First-principles data

[MS-B86bl] YPt4Ag in F-43m, no. 216: average volume per atom = 17 A^3/atom
[GGA-PBEsol] MgZn2Ge3As6 in C2, no. 5: computed E_gap = 0.0 eV
[r²SCAN] Sc2Co3Pt in R-3m, no. 166: net magnetization = 0.6 μ_B/atom
[PET-MAD-S 1.6 (machine-learned potential)] NaNCO in R3m, at 10 GPa: average volume per atom = 11 A^3/atom [experimental value: NaNCO (R3m) at ambient pressure: volume 13.93 Å³/atom (diffraction)]